Computed values

Task: estimate the MACE-MPA-0 (machine-learned potential) result for tetragonal SrSnNb$_2$O$_6$ (space group P4/mmm).
Answer: cell volume per atom 14 Å³ per atom

Q: What does MACE-MPA-0 (machine-learned potential) give for HfWO5 (space group C2)?
A: The cell volume per atom is 13 Å³ per atom.

Task: estimate the SevenNet-l3i5 (machine-learned potential) result for AlSbO4 (space group P3221).
Answer: cell volume per atom 16 Å³ per atom

Task: estimate the MACE-MPA-0 (machine-learned potential) result for B1 CdO.
Answer: cell volume per atom 14 Å³ per atom
Measurements on it find a volume of 12.94 Å³/atom (diffraction).

Task: estimate the GGA-PBEsol result for orthorhombic Sn$_5$Ge$_{11}$ (space group Pmm2) (-1.5% biaxial strain in the (010) plane).
Answer: cell volume per atom 26 Å³ per atom

Q: What does rev-vdW-DF2 give for Zn2SSe (space group Amm2)?
A: The cell volume per atom is 20 Å³ per atom.

Q: What does MEAM (force field) give for monoclinic Ni$_3$Al$_4$ (space group C2/m) (-1% uniaxial strain along [010]) (remark: doubtful: it relaxed to a cell whose proportions differ from the given one's by over 8%)?
A: The cell volume per atom is 14 Å³ per atom.

Q: What does GGA-PBEsol give for B2 ZrRu (at 3 GPa)?
A: The cell volume per atom is 17 Å³ per atom.
As measured, ZrRu (Pm-3m) at ambient pressure has a volume of 17.21 Å³/atom (diffraction).

Q: What does GGA-PBE give for trigonal BaMg$_2$Bi$_2$ (space group P-3m1) (-1.5% biaxial strain in the (0001) plane)?
A: The cell volume per atom is 34 Å³ per atom.
Measurements on unstrained BaMg2Bi2 (P-3m1) find a volume of 33.63 Å³/atom (diffraction).

Q: What does GFN1-xTB (tight binding) give for hexagonal Sn (space group P6$_3$/mmc)?
A: The cell volume per atom is 34 Å³ per atom.
When Sn (I41/amd) is measured, the volume is 27.06 Å³/atom (298 K, diffraction).

Task: estimate the GGA-PBEsol result for trigonal CoZnOS (space group P3m1) (-2.4% biaxial strain in the (0001) plane).
Answer: cell volume per atom 14 Å³ per atom

Task: estimate the rigid-ion Morse (force field) result for orthorhombic BaTiO$_3$ (-0.8% uniaxial strain along [100]) (remark: doubtful).
Answer: cell volume per atom 13 Å³ per atom
Experimentally, unstrained BaTiO3 (Amm2) has a volume of 12.87 Å³/atom (diffraction).

Q: What does rev-vdW-DF2 give for Ge2SbGaTe5 (space group P3m1)?
A: The cell volume per atom is 28 Å³ per atom.

Q: What does MACE-MPA-0 (machine-learned potential) give for cubic Ba$_2$FeNbO$_6$ (space group Fm-3m)?
A: The cell volume per atom is 14 Å³ per atom.

Task: estimate the GGA-PBEsol result for trigonal HfWCN (space group P3m1) (+0.5% uniaxial strain along [0001]).
Answer: cell volume per atom 11 Å³ per atom

Q: What does optB88-vdW give for tetragonal HfW$_2$Ge$_3$Si$_3$ (space group I4mm)?
A: The cell volume per atom is 16 Å³ per atom.

Task: estimate the GGA-PBEsol result for Sn3Ge2SiN8 (space group C2/m) (+2% uniaxial strain along [001]).
Answer: cell volume per atom 11 Å³ per atom

Task: estimate the GGA-PBE result for trigonal PbMg$_2$Se$_3$ (space group P-3m1).
Answer: cell volume per atom 24 Å³ per atom

Q: What does GGA-PBE give for tetragonal Cd$_7$Pb (space group P4/mmm)?
A: The cell volume per atom is 25 Å³ per atom.

Q: What does r2SCAN meta-GGA give for orthorhombic RuCoNi$_2$Si$_8$ (space group Cmmm)?
A: The cell volume per atom is 13 Å³ per atom.

Task: estimate the PET-OMat-S (machine-learned potential) result for rhombohedral HfWVC$_2$ (space group R3m).
Answer: cell volume per atom 12 Å³ per atom

Q: What does revPBE give for orthorhombic TaRuCN (space group Pmm2) (at 4 GPa)?
A: The cell volume per atom is 11 Å³ per atom.

Task: estimate the GGA-PBE result for hexagonal TaNbN$_2$ (space group P-6m2) (+2.4% uniaxial strain along [1-100]).
Answer: cell volume per atom 11 Å³ per atom

Q: What does r2SCAN meta-GGA give for orthorhombic ZrSnS$_4$ (space group Cmmm)?
A: The cell volume per atom is 23 Å³ per atom.